orthorhombic lanthanum gallate | r2SCAN0 | effective isotropic shear modulus μ: 96.4 GPa | polycrystalline Young's modulus E: 248 GPa | Poisson's ratio (polycrystalline average): 0.287 | elastic modulus C$_{11}$: 318 GPa | elastic modulus C$_{12}$: 112 GPa | elastic modulus C$_{13}$: 122 GPa
hexagonal close-packed technetium | BEEF-vdW | effective isotropic shear modulus μ: 132 GPa | polycrystalline Young's modulus E: 343 GPa | Poisson's ratio (polycrystalline average): 0.302 | elastic modulus C$_{11}$: 470 GPa | elastic modulus C$_{12}$: 221 GPa | elastic modulus C$_{13}$: 169 GPa [lab value: shear modulus = 124 GPa (hcp, polycrystal, 78 K), Young's modulus = 322 GPa (hcp), Poisson's ratio = 0.309 (hcp, polycrystal, 298 K)]
tetraberyllium boride (P4/nmm) | PBE+D3 | effective isotropic shear modulus μ: 166 GPa | polycrystalline Young's modulus E: 363 GPa | Poisson's ratio (polycrystalline average): 0.0936 | elastic modulus C$_{11}$: 408 GPa | elastic modulus C$_{12}$: -20.2 GPa | elastic modulus C$_{13}$: 56.7 GPa [lab value: shear modulus = 135 GPa (ceramic, contains BeO and BeB2 impurities and some porosity), Poisson's ratio = 0.094 (ceramic, 1.5% voids)]
face-centered cubic strontium | HSE06+D3 | effective isotropic shear modulus μ: 6.03 GPa | polycrystalline Young's modulus E: 15.4 GPa | Poisson's ratio (polycrystalline average): 0.278 | elastic modulus C$_{11}$: 14.9 GPa | elastic modulus C$_{12}$: 9.9 GPa | elastic modulus C$_{13}$: 9.9 GPa [lab value: shear modulus = 6.03 GPa (α (A1), 298 K), Young's modulus = 15.7 GPa, Poisson's ratio = 0.28 (fcc, polycrystal), C11 = 17 GPa (from measured phonon spectra), C12 = 9.9 GPa (single crystal, 298 K)]
A15 Mo3Si (Pm-3n) | PBEsol | effective isotropic shear modulus μ: 139 GPa | polycrystalline Young's modulus E: 356 GPa | Poisson's ratio (polycrystalline average): 0.279 | elastic modulus C$_{11}$: 503 GPa | elastic modulus C$_{12}$: 152 GPa | elastic modulus C$_{13}$: 152 GPa [lab value: Young's modulus = 294.2 GPa (293 K), C11 = 505 GPa (single crystal, nanoindentation)]
B1 strontium oxide | vdW-DF3-opt2 | effective isotropic shear modulus μ: 59.8 GPa | polycrystalline Young's modulus E: 148 GPa | Poisson's ratio (polycrystalline average): 0.234 | elastic modulus C$_{11}$: 186 GPa | elastic modulus C$_{12}$: 46.1 GPa | elastic modulus C$_{13}$: 46.1 GPa [lab value: shear modulus = 59 GPa (cubic, 293 K, polycrystal average from single-crystal data), Young's modulus = 142.3 GPa (300 K, Hill average of single-crystal elastic constants), Poisson's ratio = 0.21 (cubic, polycrystal, 293 K), C11 = 160.1 GPa (cubic, single crystal, 300 K), C12 = 46 GPa (rocksalt)]
cubic perovskite barium zirconate | PBE+D3 | effective isotropic shear modulus μ: 95.7 GPa | polycrystalline Young's modulus E: 238 GPa | Poisson's ratio (polycrystalline average): 0.245 | elastic modulus C$_{11}$: 308 GPa | elastic modulus C$_{12}$: 79.6 GPa | elastic modulus C$_{13}$: 79.6 GPa [lab value: shear modulus = 103 GPa (cubic perovskite), Young's modulus = 243 GPa, Poisson's ratio = 0.31]
rock-salt lead telluride (Fm$\bar{3}$m) | PBE+D3 | effective isotropic shear modulus μ: 26.6 GPa | polycrystalline Young's modulus E: 66.2 GPa | Poisson's ratio (polycrystalline average): 0.242 | elastic modulus C$_{11}$: 124 GPa | elastic modulus C$_{12}$: 2.0 GPa | elastic modulus C$_{13}$: 2.0 GPa [lab value: shear modulus = 22 GPa (cubic, 293 K, polycrystal average from single-crystal data), Young's modulus = 58 GPa, Poisson's ratio = 0.256 (isotropic average of measured elastic constants), C11 = 108 GPa (303.2 K, measured by Houston et al.), C12 = 7.7 GPa (300 K)]
C15 Laves phase TaV$_{2}$ | vdW-DF-cx | effective isotropic shear modulus μ: 36.2 GPa | polycrystalline Young's modulus E: 103 GPa | Poisson's ratio (polycrystalline average): 0.418 | elastic modulus C$_{11}$: 270 GPa | elastic modulus C$_{12}$: 180 GPa | elastic modulus C$_{13}$: 180 GPa [lab value: shear modulus = 47.8 GPa (10 K, resonant ultrasound spectroscopy), Poisson's ratio = 0.375 (300 K, resonant ultrasound spectroscopy); TaV2 (alloy, Im-3m): Young's modulus = 143.8 GPa (295 K, resonant ultrasound spectroscopy)]
scheelite-type CaMoO4 (I41/a) | PBE0 | effective isotropic shear modulus μ: 38.4 GPa | polycrystalline Young's modulus E: 99.0 GPa | Poisson's ratio (polycrystalline average): 0.290 | elastic modulus C$_{11}$: 142 GPa | elastic modulus C$_{12}$: 57.4 GPa | elastic modulus C$_{13}$: 47.3 GPa [lab value: shear modulus = 39.84 GPa (293 K, Hill average from single-crystal elastic constants), Young's modulus = 103 GPa, Poisson's ratio = 0.291 (293 K, Hill average from single-crystal elastic constants), C11 = 144 GPa (single crystal, 293 K), C12 = 66.4 GPa (tetragonal, single crystal, 298 K), C13 = 44.6 GPa (single crystal)]
filled skutterudite PrFe$_{4}$P$_{12}$ | r2SCAN | effective isotropic shear modulus μ: 130 GPa | polycrystalline Young's modulus E: 308 GPa | Poisson's ratio (polycrystalline average): 0.188 | elastic modulus C$_{11}$: 347 GPa | elastic modulus C$_{12}$: 73.3 GPa | elastic modulus C$_{13}$: 73.3 GPa
orthoferrosilite (ferrous metasilicate) | PBE+U | effective isotropic shear modulus μ: 44.3 GPa | polycrystalline Young's modulus E: 109 GPa | Poisson's ratio (polycrystalline average): 0.228 | elastic modulus C$_{11}$: 119 GPa | elastic modulus C$_{12}$: 36.5 GPa | elastic modulus C$_{13}$: 23.3 GPa [lab value: shear modulus = 52 GPa (ferrosilite, 298 K, Voigt-Reuss-Hill average), Poisson's ratio = 0.28 (295 K, Voigt-Reuss-Hill average of measured elastic constants)]